Formula	Symmetry	Case	Theory	Cell volume per atom [Å³ per atom]	experiment
ZrSe1.125S1.875	P2_1/m	chemically disordered alloy	r2SCAN+rVV10	22.2	-
PdGeSi (50% Si)	Pnma	chemically disordered alloy	r²SCAN	15.4	-
Ca5Bi3O12	P-62m	-	r²SCAN	13.8	-
Ag2ZrTe3	P2_1/m	-	r2SCAN+rVV10	28.6	-
Cu2Cd0.667Zn0.333GeSe4	I-42m	chemically disordered alloy	r²SCAN	22.6	-
Zr(Ge0.75Si0.25)2	Cmcm	chemically disordered alloy	r²SCAN	17.9	-
wurtzite indium(III) nitride	-	-	r²SCAN	15.6	volume 15.39 Å³/atom (diffraction)
BiUSe4	C2/m	-	r2SCAN+rVV10	30.3	-
MgZnSe (62.2% Mg)	F-43m	chemically disordered alloy	r2SCAN+rVV10	24.6	-
Cr0.25Mn0.75Si	P2_13	chemically disordered alloy	r²SCAN	11.9	-
Cu2ZrIn0.25Al0.75	Fm-3m	chemically disordered alloy	r²SCAN	15.3	-
CaV0.75Mn0.25O3	Pnma	chemically disordered alloy	r2SCAN+U	10.8	-
AgIn0.733Sc0.267O2	R-3m	random alloy	r²SCAN	14.5	-
EuPdP	P6_3/mmc	-	r²SCAN	20.6	-
NdPdSn	Pnma	-	r²SCAN	23.5	-
NiW0.5Mo0.5O4	P2/c	random alloy	r2SCAN+U	10.7	-
ErNiB4	Pbam	-	r²SCAN	9.4	ErNiB4 (I4/mmm): volume 9.97 Å³/atom (diffraction)
Sr2V0.875Ti0.125O4	I4/mmm	chemically disordered alloy	r2SCAN+U	13.4	-
Ti2Ga0.75Sn0.25C	P6_3/mmc	chemically disordered alloy	r²SCAN	13.9	-
NiAlSc (76.7% Sc)	Pm-3m	chemically disordered alloy	r²SCAN	14.7	-
Sc2Te1.125Se1.875	Fddd	chemically disordered alloy	r2SCAN+rVV10	26.0	-
PtSnSe4	P2/m	-	r2SCAN+rVV10	23.8	-
ThCr2Si2-type BaCo2As2	I4/mmm	-	r²SCAN	19.8	-
luzonite-type InGa3P4	P-43m	-	r²SCAN	21.6	-
MgSi0.625Ge0.375N2	Pna2_1	chemically disordered alloy	r²SCAN	11.0	-
Ba1.125Sr1.875GeO	Pnma	chemically disordered alloy	r2SCAN+rVV10	27.4	-
YV0.25Co0.75O3	Pnma	random alloy	r2SCAN+U	10.7	-
alpha-cobalt sulphate	-	-	r2SCAN+U	11.2	CoSO4 (Pnma): volume 11.45 Å³/atom (diffraction)
HfN0.5C0.5	Fm-3m	chemically disordered alloy	r²SCAN	12.1	-
IrTeSe4	C2/m	-	r2SCAN+rVV10	23.0	-
cubic perovskite strontium tin oxide	-	-	r²SCAN	13.4	SrSnO3 (Pnma): volume 13.13 Å³/atom (diffraction)
(Ta0.625Nb0.375)2O5	C2/c	chemically disordered alloy	r²SCAN	12.0	-